DFT results

At the r2SCAN meta-GGA level, Li2CdSiO4 (space group Pmn21) shows an electronic permittivity by r2SCAN of 3.05. According to r2SCAN meta-GGA, ZnF<sub>3</sub> (space group R-3c) has a largest atomic moment of 0.30 μB and a size of the spin polarisation at Fermi level of 98 %. According to r2SCAN meta-GGA, NaSb (space group P2<sub>1</sub>/c) has a formation energy of -0.46 eV per atom. When it is measured, the formation enthalpy is -62.75 kJ/mol (298.15 K, National Bureau of Standards selected value). According to r²SCAN+rVV10, Ti8In4BN3 (space group P-3m1) has a volume of 14.7 Å³ per atom. According to an optimally tuned hybrid (PBE-based, with a spin-orbit correction), K<sub>2</sub>Pb<sub>2</sub>O<sub>3</sub> (space group R32) has a theoretical excess of the least direct gap over the band gap, by the optimally tuned hybrid of 0.04 eV. According to r²SCAN+rVV10, GaSe (space group C2/m) has a density-of-states mass of the electrons of 0.83 mₑ, an electron mass in the lightest direction of 0.26 mₑ, an electron mass in the heaviest direction of 1.26 mₑ, an electrons' distance to the next band at their edge of 0.76 eV, a density-of-states mass of the holes of 1.40 mₑ and a hole mass in the lightest direction of 0.57 mₑ. As measured, GaSe (hexagonal, P63/mmc) has an electron mass of 0.5 m_e (in the basal plane). As measured, GaSe (phase not stated) has a hole mass of 0.5 m_e (density-of-states, approximate value, p-type, Hall constant). According to r2SCAN meta-GGA, Li<sub>3</sub>NiNCl (space group Imm2) has a density of 2.21 g/cm³, an energy above competing phases of 40 meV/atom, a cohesive energy of 3.50 eV/atom and a states at Fermi level of 0.19 per eV per atom. According to r2SCAN meta-GGA, Na<sub>2</sub>VO<sub>2</sub>(BO<sub>3</sub>) (space group Pm) has a formation energy of -2.40 eV per atom. According to HSE06, on the structure from r²SCAN, RbCaLu(CN<sub>2</sub>)F<sub>4</sub> (space group Pnma) has an electronic permittivity in HSE06 of 2.36. At the r²SCAN+rVV10 level, Li<sub>8</sub>BaAu (space group Amm2) shows a density of 2.70 g/cm³, a cohesive energy of 2.03 eV/atom and a states at Fermi level of 0.482 per eV per atom. At the r2SCAN meta-GGA level, Sr<sub>3</sub>(BO<sub>3</sub>)P (space group P6<sub>3</sub>/mmc) shows a density of 3.83 g/cm³, an energy above competing phases of -44 meV/atom and a cohesive energy of 5.51 eV/atom. At the r2SCAN meta-GGA level, Sr4N2IF (space group R-3m) shows a static dielectric constant of 18.1. At the HSE06 hybrid DFT level, BiOF (space group Pnma) shows a theoretical least direct gap of 4.63 eV. In the lab, BiOF (P4/nmm) shows a band gap of 3.4 eV. At the r2SCAN meta-GGA level, CsBiBr<sub>2</sub>F<sub>2</sub> (space group P4/mmm) shows a formation energy of -2.00 eV per atom. According to r²SCAN+rVV10, SO<sub>4</sub>Br<sub>2</sub> (space group Fdd2) has a magnetic moment of 0.00 μB per atom. At the r²SCAN, from the optical spectrum level, Li<sub>2</sub>PtSi (space group P4<sub>2</sub>/mmc) shows a plasma energy of the free electrons of 4.84 eV.